Ca3Sc4O9 [R3] by HSE → calculated band gap 5.77 eV
CsKAsH [P3m1, No. 156], on the lattice of CsKPH by BEEF-vdW → frequency of the lowest Γ-point optical mode (negative values denote imaginary frequencies) 52.63 cm⁻¹
γ-tellurium dioxide by r²SCAN → mean atomic volume 15.8 Å3/atom [observed: volume 15.23 Å³/atom (diffraction)]
SrYGa4 [I-4m2, No. 119] by r²SCAN (remark: without LO-TO splitting) → highest Γ-point phonon frequency 251 cm⁻¹
potassium lanthanum sulfide [R-3m, No. 166] by GGA-PBEsol → mean atomic volume 28.2 Å3/atom [observed: volume 28.79 Å³/atom (300 K, diffraction)]
wurtz-stannite Ag2CdSiS4, +0.8% biaxial strain in the (010) plane by r²SCAN → strain energy per atom 0.648 meV/atom, average in-plane stress (tensile positive) 0.583 GPa
RbMoF6 [R-3, No. 148] by HSE03 → mean atomic volume 17.7 Å3/atom
ZrNbCN [P4/mmm, No. 123] by GGA-PBEsol → ρ0λ within the basal plane 7.708 10⁻¹⁶ Ω m², ρλ product along [001] 7.172 10⁻¹⁶ Ω m²